| Crystal | Symmetry | Case | Method | Result | experiment |
|---|---|---|---|---|---|
| Ni7Ge2Si2 | P3m1 | at 6 GPa | DFT (PBEsol) | lattice constant a 3.852 Å; lattice constant c 9.668 Å; density 8.183 g/cm³; mean distance to the nearest neighbour 2.285 Å; shortest distance from Ge to its first shell of neighbours 2.224 Å; longest distance from Ge to its first shell of neighbours 2.649 Å | - |
| MgCd2ZnO4 | P3m1 | - | r2SCAN meta-GGA | lattice constant a 3.404 Å; lattice constant c 11.14 Å; density 5.622 g/cm³; mean distance to the nearest neighbour 2.038 Å | - |
| Nb2Ru4CuAl3 | Amm2 | -1.6% biaxial strain in the (010) plane | r2SCAN meta-GGA | lattice constant a 3.039 Å; lattice constant b 4.334 Å; lattice constant c 21.34 Å; density 8.679 g/cm³; mean distance to the nearest neighbour 2.566 Å; shortest distance from Ru to its first shell of neighbours 2.534 Å | - |
| YSc4InN6 (yttrium scandium indium nitride) | No. 8 | - | r2SCAN meta-GGA | lattice constant a 14.18 Å; lattice constant b 3.262 Å; lattice constant c 6.512 Å; density 5.294 g/cm³; mean distance to the nearest neighbour 2.248 Å; β of the conventional cell 103.1 ° | - |
| Mo-Ru-Al compound Mo3Ru3Al5 | No. 8 | +1.2% equibiaxial strain in (001) | DFT (PBEsol) | lattice constant a 8.904 Å; lattice constant b 3.911 Å; lattice constant c 9.620 Å; density 7.476 g/cm³; mean distance to the nearest neighbour 2.588 Å; shortest distance from Ru to its first shell of neighbours 2.509 Å | - |
| Rb2KCo2O4 (rubidium potassium cobalt oxide) | No. 43 | - | PBE+U | lattice constant a 6.174 Å; lattice constant b 11.63 Å; lattice constant c 17.05 Å | - |
| Te | No. 221 | - | DFT (PBE) | lattice constant a 3.192 Å; density 6.517 g/cm³; mean distance to the nearest neighbour 3.192 Å | Te (P3121): density = 6.232 g/cm³ (298 K) |
| HfZrTiN3 | P3m1 | +2.4% biaxial strain in the (0001) plane | r2SCAN meta-GGA | lattice constant a 3.233 Å; lattice constant c 7.549 Å; density 8.736 g/cm³; mean distance to the nearest neighbour 2.224 Å; shortest distance from N to its first shell of neighbours 2.181 Å; longest distance from N to its first shell of neighbours 2.334 Å | - |
| K3Cu3As2 | R-3m | -1.5% biaxial strain in the (0001) plane | r2SCAN meta-GGA | lattice constant a 5.658 Å; lattice constant c 20.76 Å; density 3.962 g/cm³; mean distance to the nearest neighbour 2.736 Å; shortest distance from K to its first shell of neighbours 3.272 Å; longest distance from K to its first shell of neighbours 3.827 Å | - |
| BiSb3Se2Te4 | No. 8 | +1.6% equibiaxial strain in (001) | DFT (PBEsol) | lattice constant a 20.40 Å; lattice constant b 4.274 Å; lattice constant c 7.197 Å; density 6.626 g/cm³; mean distance to the nearest neighbour 2.953 Å; shortest distance from Se to its first shell of neighbours 2.826 Å | - |
| TiCrP | P-62m | at 10 GPa | r2SCAN meta-GGA | lattice constant a 6.301 Å; lattice constant c 3.175 Å; density 5.970 g/cm³; mean distance to the nearest neighbour 2.363 Å; shortest distance from P to its first shell of neighbours 2.258 Å; longest distance from P to its first shell of neighbours 2.488 Å | TiCrP (P-62m) at ambient pressure: a = 6.4, c = 3.29 Å (diffraction) |
| L11 CuNi | - | -2.4% equibiaxial strain in (0001) | DFT (PBEsol) | lattice constant a 2.418 Å; lattice constant c 12.43 Å; density 9.680 g/cm³; mean distance to the nearest neighbour 2.418 Å; shortest distance from Ni to its first shell of neighbours 2.418 Å; longest distance from Ni to its first shell of neighbours 2.497 Å | - |
| Hf-Cr-Pd compound HfCr2Pd9 | No. 139 | - | DFT (PBE) | lattice constant a 3.963 Å; lattice constant c 23.58 Å | - |
| Ni-Ag-Cu-Bi compound Ni3AgCu2Bi2 | No. 25 | - | DFT (PBE) | lattice constant a 4.240 Å; lattice constant b 5.955 Å; lattice constant c 5.160 Å; density 10.57 g/cm³; mean distance to the nearest neighbour 2.631 Å; shortest distance from Cu to its first shell of neighbours 2.530 Å | - |
| Si2GeSn | P-4m2 | - | DFT (PBE) | lattice constant a 4.121 Å; lattice constant c 5.849 Å; density 4.137 g/cm³; mean distance to the nearest neighbour 2.497 Å; shortest distance from Sn to its first shell of neighbours 2.590 Å; longest distance from Sn to its first shell of neighbours 2.590 Å | - |
| Zn2Cd3S3Se2 | No. 8 | - | r2SCAN meta-GGA | lattice constant a 13.44 Å; lattice constant b 4.073 Å; lattice constant c 10.06 Å; density 4.966 g/cm³; mean distance to the nearest neighbour 2.444 Å; β of the conventional cell 118.8 ° | - |
| GeSiN2O | Cc | - | DFT (PBE) | lattice constant a 9.211 Å; lattice constant b 5.689 Å; lattice constant c 5.030 Å; density 3.647 g/cm³; mean distance to the nearest neighbour 1.707 Å; β of the conventional cell 90.71 ° | - |
| Ag5PS4Cl2 | Amm2 | - | DFT (PBEsol) | lattice constant a 7.309 Å; lattice constant b 11.11 Å; lattice constant c 6.065 Å; density 5.190 g/cm³; mean distance to the nearest neighbour 2.322 Å | a = 7.44, b = 11.17, c = 6.3 Å (single crystal, 296 K, single-crystal X-ray diffraction, on the paper's own axes) |
| BiSbSeTe2 | - | free-standing 2D crystal | DFT (PBE) | lattice constant a 4.278 Å; mean distance to the nearest neighbour 3.033 Å; height between the outermost atoms 7.190 Å | - |
| Ho-Mn-In-Sn compound HoMn4In4Sn2 | No. 121 | - | DFT (PBE) | lattice constant a 6.769 Å; lattice constant c 10.11 Å | - |
| cubic ZrO2 | No. 225 | pressurized to 3 GPa | DFT (PBEsol) | lattice constant a 5.048 Å; density 6.363 g/cm³; mean distance to the nearest neighbour 2.186 Å; shortest distance from Zr to its first shell of neighbours 2.186 Å; longest distance from Zr to its first shell of neighbours 2.186 Å; change in volume -1.141 % | ZrO2 (Fm-3m) at ambient pressure: a = 5.143 Å (diffraction); ZrO2 (cubic, Fm-3m) at ambient pressure: density = 5.89 g/cm³ (single crystal) |
| Cr4AlSnC2 (chromium aluminum tin carbide) | No. 187 | -2.4% equibiaxial strain in (0001) | DFT (PBEsol) | lattice constant a 2.851 Å; lattice constant c 12.78 Å; density 6.970 g/cm³; mean distance to the nearest neighbour 2.137 Å; shortest distance from C to its first shell of neighbours 1.943 Å; longest distance from C to its first shell of neighbours 1.950 Å | - |
| TaNb3N4 | Pmm2 | -0.5% biaxial strain in the (001) plane | DFT (PBEsol) | lattice constant a 2.941 Å; lattice constant b 5.490 Å; lattice constant c 5.135 Å; density 10.33 g/cm³; mean distance to the nearest neighbour 2.184 Å; shortest distance from Nb to its first shell of neighbours 2.183 Å | - |
| rocksalt GeSe | - | pressurized to 1 GPa | DFT (PBEsol) | lattice constant a 5.527 Å; density 5.965 g/cm³; mean distance to the nearest neighbour 2.763 Å; shortest distance from Ge to its first shell of neighbours 2.763 Å; longest distance from Ge to its first shell of neighbours 2.763 Å; change in volume -1.425 % | GeSe (Pnma) at ambient pressure: density = 5.6 g/cm³; GeSe (high-temperature cubic B1, Fm-3m) at ambient pressure: a = 5.73 Å |